* CaPb2SnTe4 [P4/mmm]: PBEsol theoretical band gap 0.61 eV
* Mo7Ge [Pm-3]: MACE-MPA-0 (machine-learned potential) polycrystalline longitudinal elastic wave velocity vl 6.106 km s⁻¹, polycrystalline transverse sound velocity 2.769 km s⁻¹, Debye characteristic temperature from elastic data 372.9 K
* AuAgIr2Y4C2 [I4/mmm]: rMS-RPBEl theoretical band gap 0.00 eV
* Cd3PCl3 [Pm]: HSE06 volume 31.6 A^3/atom [lab value: Cd3PCl3 (P-3m1): volume 25.71 Å³/atom (diffraction)]
* ZnGe4O9 [C2]: r²SCAN+rVV10 directionally averaged hole effective mass (harmonic mean) 7.075 m₀
* Cu2MgGeSeTe3 [Cm]: PET-MAD-S 1.6+D3(BJ) (machine-learned potential) G_VRH 20.46 GPa, Hill Young's modulus EH 54.46 GPa, VRH Poisson's ratio 0.331, polycrystalline longitudinal elastic wave velocity vl 3.871 km s⁻¹, polycrystalline transverse sound velocity 1.947 km s⁻¹, Debye characteristic temperature from elastic data 218.4 K
* Hf3Ca2O8 [C2/m], +0.75% shear strain between [100] and [010]: r2SCAN ⟨dNN⟩ 2.104 Å, min. Hf–1NN distance 2.029 Å, maximum distance from Hf to its first-shell neighbors 2.194 Å
* rhombohedral perovskite lanthanum aluminate, +2.4% biaxial strain in the (10-10) plane: r2SCAN cell parameter along the c axis 13.41 Å, density ρ 6.319 g/cm3, ⟨dNN⟩ 2.037 Å, min. Al–1NN distance 1.899 Å, maximum distance from Al to its first-shell neighbors 1.944 Å, perpendicular strain ε⊥ along the (10-10) normal -1.458 % [lab value: unstrained LaAlO3 (perovskite, R-3c): density 6.532 g/cm³ (from unit-cell volume); unstrained LaAlO3 (trigonal perovskite, R-3c): a = 5.365, c = 13.112 Å (single crystal)]
* B3 beryllium telluride, +1% uniaxial strain along [001]: PBEsol strain energy Es 0.519 meV atom⁻¹, longitudinal stress in uniaxial tension (+) or compression (−) 0.775 GPa
* MgCu2HfTe4 [I-42m]: PBEsol (remark: without LO-TO splitting) top zone-centre optical mode 244 1/cm
* Hf3BN2 [Immm], -1.5% biaxial strain in the (001) plane: r²SCAN+rVV10 volume 12.0 A^3/atom
* Cu3Au-type CdPt3, -0.8% biaxial strain in the (001) plane: GAM lowest zone-centre optic mode frequency (negative when imaginary) 121.5 1/cm
* InScS2 [P6_3/mmc]: rev-vdW-DF2 (remark: doubtful: it includes the strain energy of another functional's geometry) E_form -1.55 eV atom⁻¹
* Ag2Al3 [P-3m1]: r2SCAN average DOS within approximately ±0.2 eV of the Fermi level 0.262 states/eV per atom
* ScAlN2 [R3m]: r2SCAN (remark: doubtful) electron effective mass m* 1.77 m₀
* V4MoSc [F-43m]: PET-OMat-S (machine-learned potential) (remark: without LO-TO splitting) top zone-centre optical mode 312 1/cm